Computed values

When PtNi₇ (#187) ((0001) biaxial strain, ε = +1.2%) is calculated with r2SCAN, the volume is 11.4 Å³ per atom.
When AlVNb2O8 (Cm) (spins alternating (001) planes) is calculated with r2SCAN, the volume is 12.3 Å³ per atom.
When Ga₂Al₆N₄Sb₃As (#8) (+4.5% [010] uniaxial strain) is calculated with PBEsol, the volume is 18.5 Å³ per atom.
When MgGeO3 (P21/m) (at 4 GPa) is calculated with HSE06+D3, the volume is 11.3 Å³ per atom. In the lab, MgGeO3 (C2/c) at ambient pressure shows a volume of 10.88 Å³/atom (293 K, diffraction).
When ZrTi₂MoZn₂ (#65) is calculated with MACE-MPA-0 (machine-learned potential), the volume is 16.8 Å³ per atom.
We ran r2SCAN+D3(BJ) on VNO₂F₆ (#65) (pressure: 2 GPa) and found that its volume is 11.2 Å³ per atom.
When KMgSbBr₂Cl₄ (#5) is calculated with HSE06, the volume is 32.0 Å³ per atom.
When La₂PbHfO₆ (#146) is calculated with LAK, the volume is 16.7 Å³ per atom.
When Mg₃Be₂Se₂Te₃ (#44) is calculated with PBEsol, the volume is 25.8 Å³ per atom.
We ran PET-OMat-S (machine-learned potential) on ordered MgSe₀.₁₂₅Te₀.₈₇₅ (#42) ((100) biaxial strain, ε = +0.75%) and found that its volume is 33.8 Å³ per atom.
When Pb₃S₂Br₂ (#12) is calculated with MACE-MPA-0 (machine-learned potential), the volume is 35.0 Å³ per atom.
We ran r2SCAN on CoNiSi₂ (#4) ((010) biaxial strain, ε = +3.6%) and found that its volume is 11.2 Å³ per atom.
We ran r2SCAN on Na₄HF₃ (#221) and found that its volume is 12.3 Å³ per atom.
When M'-LuTaO₄ is calculated with r2SCAN, the volume is 12.0 Å³ per atom. Experimentally, LuTaO4 (P2/c) has a volume of 11.92 Å³/atom (diffraction).
We ran PBEsol on BaCuBiS₃ (#11) (+0.75% [010] uniaxial strain) and found that its volume is 24.5 Å³ per atom.
When GeCu₂O₄ (#15) is calculated with PBEsol (remark: doubtful: it relaxed to a cell whose proportions differ from the given one's by over 8%), the volume is 10.9 Å³ per atom.